Calculated properties

C16H12N2 [P21/c] by r²SCAN → r²SCAN energy gap without spin-orbit interaction 3.76 eV
Ga4IrLa [Cmcm] by r²SCAN → occupation n_5d per La atom 2.3, mean energy of the filled lanthanum 5d states measured from the Fermi level -2.65 eV, occupation n_4f per La atom 0.2, mean energy of the filled lanthanum 4f states measured from the Fermi level -1.66 eV, occupation n_5d per Ir atom 8.0, mean energy of the filled iridium 5d states measured from the Fermi level -2.93 eV
GaMg8Sn2 [C2/m] by r²SCAN → electric field gradient Vzz at Ga -2.64 ×10²¹ V/m², EFG asymmetry (Ga) 0.86, absolute value of eQV_zz/h at the gallium nucleus 10.9 MHz, highest NQR transition frequency for Ga 6.09 MHz, electric field gradient Vzz at Sn 2.94 ×10²¹ V/m², EFG asymmetry (Sn) 0.41
AgS2O6F2 [P21/c] by r²SCAN → net magnetization 0.09 μB/atom
Cu2GaPt5 [Pbam] by r²SCAN → reflectivity at 450 nm 60 %, reflectivity at 550 nm 65 %, reflectivity at 633 nm 68 %, reflectivity at 650 nm 69 %
InSc2Zn5 [Cmcm] by r²SCAN → atomic volume 17.8 Å³ per atom
MoPt3W [C2/m] by r²SCAN → calculated electronic band gap 0.00 eV
AcCoO6Se [P312] by HSE06 → calculated electronic band gap 4.19 eV
AgGa2Sc8 [C2/m] by r²SCAN → electronic DOS at the Fermi energy 0.64 per eV per atom
SrLaCuSeS2 [Cmcm] by r2SCAN+rVV10 → ΔE(VB1–VB2) 0.00 eV
CeF6Fe [Fm-3m] by r2SCAN+U → CBM effective mass 11.00 m0
Pd3Zn7 [C2/m] by r²SCAN → first-neighbor distance r(Pd–Zn) 2.60 Å
CuS2 [Pnnm] by r²SCAN (remark: metallic, and in good metals electrons carry most of the heat) → κe (Wiedemann–Franz, 300 K) 34 W/(m K), B/G 2.49, speed of sound (longitudinal) 5.55 km s⁻¹, speed of sound (transverse waves) 2.84 km s⁻¹, mean sound velocity vm 3.18 km s⁻¹, Debye temperature 373 K, minimum phonon thermal conductivity 0.97 W/(m K) [expt.: CuS2 (Pa-3): Debye temperature 388 K (calorimetric, low-temperature specific heat)]
C16H12F16I2N2 [P-1] by r2SCAN+rVV10 → calculated lowest direct energy gap with spin–orbit effects 4.38 eV
Cu4P2Sr [P42/mnm] by r²SCAN → electronic DOS at the Fermi energy 0.19 per eV per atom
B3Ca4MgN6 [Im-3m] by r²SCAN → occupation n_2p per B atom 1.5, mean energy of the filled boron 2p states measured from the Fermi level -7.28 eV, occupation n_2p per N atom 4.5, mean energy of the filled nitrogen 2p states measured from the Fermi level -6.57 eV